First-principles data

Al4AsP3 (P-43m, No. 215)
functional: PBE+SOC
remark: doubtful: it includes the strain energy of another functional's geometry
ΔEf: -0.61 eV/atom

SnCa6O8 (Fm-3m, No. 225)
functional: PBE
remark: doubtful: it includes the strain energy of another functional's geometry
ΔEf: -2.70 eV/atom

FeMn3La4Si4 (Pmm2, No. 25)
functional: PW91
remark: doubtful: it includes the strain energy of another functional's geometry
ΔEf: -0.47 eV/atom

IrHfCaSrO6 (I-4, No. 82)
functional: r2SCAN
remark: doubtful: it includes the strain energy of another functional's geometry
ΔEf: -2.77 eV/atom

ScYLa2O6 (P3m1, No. 156)
functional: r2SCAN
ΔEf: -3.69 eV/atom

Nb2Ti2HfN5 (R3m, No. 160)
functional: PET-MAD-S 1.6 (machine-learned potential)
ΔEf: -1.63 eV/atom

Zr2Sc2O7 (Fd-3m, No. 227)
functional: r2SCAN+D3(BJ)
ΔEf: -3.58 eV/atom

Hf2Ti2ZrN5 (R3m, No. 160)
functional: AM05
remark: doubtful: it includes the strain energy of another functional's geometry
ΔEf: -2.02 eV/atom

Hg2BiBr (R3m)
functional: PBE
ΔEf: -0.14 eV/atom

Ga2ScN3 (Cm, No. 8)
functional: PBE
remark: doubtful: it includes the strain energy of another functional's geometry
ΔEf: -0.80 eV/atom

Ge2BiSb3S8 (C222, No. 21)
functional: optB88-vdW
ΔEf: -0.41 eV/atom

W6TaN7 (R-3, No. 148)
functional: optB88-vdW
remark: doubtful: it includes the strain energy of another functional's geometry
ΔEf: -0.35 eV/atom

Ta4CN2 (I4/mmm)
functional: PBE
ΔEf: -0.82 eV/atom

Mg2Au3 (P-3m1, No. 164)
functional: PBEsol
ΔEf: -0.39 eV/atom

PdCoGe2 (P21, No. 4)
functional: revPBE
remark: doubtful: it includes the strain energy of another functional's geometry
ΔEf: -0.14 eV/atom

BaAlSn (P-6m2)
functional: rSCAN
remark: doubtful: it includes the strain energy of another functional's geometry
ΔEf: -0.55 eV/atom

PtSe (Fm-3m)
functional: PBEsol
ΔEf: -0.04 eV/atom

TiGeO4 (Cmmm)
functional: PBE
ΔEf: -2.32 eV/atom

NiMoSi (F-43m, No. 216)
functional: PET-OMat-S (machine-learned potential)
ΔEf: 0.03 eV/atom

CuGaAsCl (R3m)
functional: LDA
ΔEf: -0.18 eV/atom

SnSi3CGe3 (Amm2, No. 38)
functional: PBE
ΔEf: 0.40 eV/atom

Zn3NiRb2F10 (P-1, No. 2)
functional: PBE+U
ΔEf: -2.64 eV/atom

Ca4PSbO (I4mm, No. 107)
functional: PBEsol
ΔEf: -1.70 eV/atom

PtSi (platinum silicide) (P63mc, No. 186)
functional: PBE
ΔEf: -0.40 eV/atom
measured: PtSi (Pnma): formation enthalpy = -120 kJ/mol, or -0.62 eV/atom (298.15 K)

PtHf4S2Se8 (P3m1, No. 156)
functional: PBE+D3(BJ)
ΔEf: -1.20 eV/atom

Sn3SiC4 (Amm2, No. 38), Imm2 order
functional: PBE
ΔEf: 0.60 eV/atom

W4ZrN5 (I4/m, No. 87)
functional: PBEsol
ΔEf: -0.46 eV/atom

Sn2Ag3Pd3 (Pmm2, No. 25)
functional: PBE
remark: doubtful: it includes the strain energy of another functional's geometry
ΔEf: -0.22 eV/atom

Mo2NbMg (P2/m, No. 10)
functional: PET-MAD-S 1.6 (machine-learned potential)
ΔEf: 0.20 eV/atom

MoW (R-3m, No. 166)
functional: RPBE
ΔEf: 0.39 eV/atom

MgZn7S8 (P3m1)
functional: MACE-MPA-0 (machine-learned potential)
ΔEf: -0.88 eV/atom

orthorhombic germanium monosulfide
functional: PBE
remark: doubtful: it includes the strain energy of another functional's geometry
ΔEf: -0.27 eV/atom
measured: formation enthalpy = -69 kJ/mol (298 K)